{"formula": "In2Ga2PSb3", "sg": "P4mm", "xc": "PBEsol", "remark": "doubtful: the cells may differ in a second way, such as a distortion that only some of them made, so their differences needn't come from the stated change", "atomic volume [Å^3/atom]": 24.8}
{"formula": "In3Al5Sb7As", "sg": "R3m", "xc": "r2SCAN", "atomic volume [Å^3/atom]": 30.7}
{"formula": "Ba2TiSnO6", "sg": "Fm-3m", "xc": "PBEsol", "atomic volume [Å^3/atom]": 13.3}
{"formula": "Mg2Pb3S3Se2", "sg": "R-3m", "xc": "PET-OMat-S (machine-learned potential)", "atomic volume [Å^3/atom]": 24.4}
{"formula": "Rh3Ru5", "sg": "I-4m2", "xc": "PET-OMAD-S (machine-learned potential)", "atomic volume [Å^3/atom]": 13.4}
{"formula": "LiIn2AsS2", "sg": "I-4m2", "xc": "LDA", "atomic volume [Å^3/atom]": 23.3}
{"formula": "MoSn3Se8", "sg": "P3m1", "xc": "rev-vdW-DF2", "atomic volume [Å^3/atom]": 25.0}
{"formula": "Ag3InAl2Se6", "sg": "I-4", "case": "at 4 GPa", "xc": "PBEsol", "atomic volume [Å^3/atom]": 23.7}
{"formula": "B3AlSb4", "sg": "Amm2", "xc": "PET-OMat-S (machine-learned potential)", "atomic volume [Å^3/atom]": 21.3}
{"formula": "Ir3AgCu2", "sg": "P3m1", "case": "+0.5% biaxial strain in the (10-10) plane", "xc": "r2SCAN", "atomic volume [Å^3/atom]": 14.1}
{"formula": "Co5Ir", "sg": "P4/mmm", "xc": "OFR2", "atomic volume [Å^3/atom]": 11.1}
{"formula": "MgB2GeO6", "sg": "R-3", "xc": "TM", "atomic volume [Å^3/atom]": 8.7}
{"formula": "NiAuCo3In", "sg": "P-6m2", "xc": "PBEsol", "atomic volume [Å^3/atom]": 13.2}
{"formula": "Ga5N2Sb3", "sg": "Cm", "xc": "PET-MAD-S 1.6 (machine-learned potential)", "atomic volume [Å^3/atom]": 20.4}
{"formula": "VAu", "sg": "P4/mmm", "case": "-3% uniaxial strain along [001]", "xc": "r2SCAN", "atomic volume [Å^3/atom]": 15.2}
{"formula": "FeCo4Si", "sg": "C2/m", "xc": "MACE-MPA-0 (machine-learned potential)", "atomic volume [Å^3/atom]": 11.0}
{"formula": "Ag3AuIn8", "sg": "I4/m", "xc": "PET-MAD-S 1.6 (machine-learned potential)", "atomic volume [Å^3/atom]": 22.5}
{"formula": "RhCu7", "sg": "P-6m2", "case": "at 10 GPa", "xc": "PBEsol", "atomic volume [Å^3/atom]": 12.2}
{"formula": "HgZnTe2", "sg": "P63mc", "xc": "Stillinger-Weber (force field)", "atomic volume [Å^3/atom]": 30.9}
{"formula": "β-MoSi2", "sg": "P6_222", "case": "-0.8% biaxial strain in the (10-10) plane", "xc": "HSE06", "atomic volume [Å^3/atom]": 13.0, "experiment": "unstrained MoSi2 (I4/mmm): volume 13.42 Å³/atom (diffraction)"}
{"formula": "CO2", "sg": "Pbcn", "case": "at 1 GPa", "xc": "rev-vdW-DF2", "atomic volume [Å^3/atom]": 13.3, "experiment": "CO2 (Pa-3) at ambient pressure: volume 14.82 Å³/atom (150 K, diffraction)"}
{"formula": "SnF4", "sg": "C2/c", "xc": "HSE06+D3(BJ)", "atomic volume [Å^3/atom]": 11.1, "experiment": "SnF4 (I4/mmm): volume 13.01 Å³/atom (diffraction)"}
{"formula": "Ta3NbMo2", "sg": "I4/mmm", "case": "+1% biaxial strain in the (001) plane", "xc": "SG4", "atomic volume [Å^3/atom]": 16.9}
{"formula": "Ge2SiN4", "sg": "I-42d", "xc": "PBEsol", "atomic volume [Å^3/atom]": 10.7}